Computed values

[DD-r2SCANH with spin-orbit coupling] lutetium chloride (LuCl₃) (R3̄): theoretical energy band gap = 8.28 eV
[HSE] Cr(OH)₂ (C2/m): theoretical energy band gap = 3.19 eV
[r²SCAN] SrTi(PO₄)₂ (C2/m): theoretical energy band gap = 3.04 eV [observed: SrTi(PO4)2 (phase not stated): optical gap = 3.6 eV (UV absorption edge, UV-Vis absorption)]
[HSE] nickel palladium chloride Ni₂PdCl₆ (P3̄m1): theoretical energy band gap = 2.25 eV
[DD-r2SCANH with spin-orbit coupling] cesium silver chloride CsAgCl₂ (P4/nmm): theoretical energy band gap = 5.44 eV [observed: CsAgCl2 (Cmcm): optical gap = 4.38 eV (powder, indirect, microcrystals grown with NaCl additive (Na/Ag = 0.5), Tauc plot)]
[GGA-PBE] cesium telluride Cs₄Te (Pm3̄m): theoretical energy band gap = 0.00 eV
[r²SCAN] NaRh₂AsO₆ (C2/m): theoretical energy band gap = 2.21 eV
[HSE] LiPN₂ (Pna2₁): theoretical energy band gap = 6.44 eV
[DD-RSH-CAM with spin-orbit coupling] ordered PbBr₀.₅Cl₁.₅ (Pmn2₁): theoretical energy band gap = 4.49 eV
[HSE] NiMnS2 (R-3m): theoretical energy band gap = 1.43 eV
[DD-r2SCANH] calcium magnesium silicide (CaMgSi) (Pnma): theoretical energy band gap = 0.35 eV [observed: band gap = 0.26 eV (photoemission)]
[HSE] potassium tantalum sulfide K₃TaS₄ (I4̄3m): theoretical energy band gap = 3.51 eV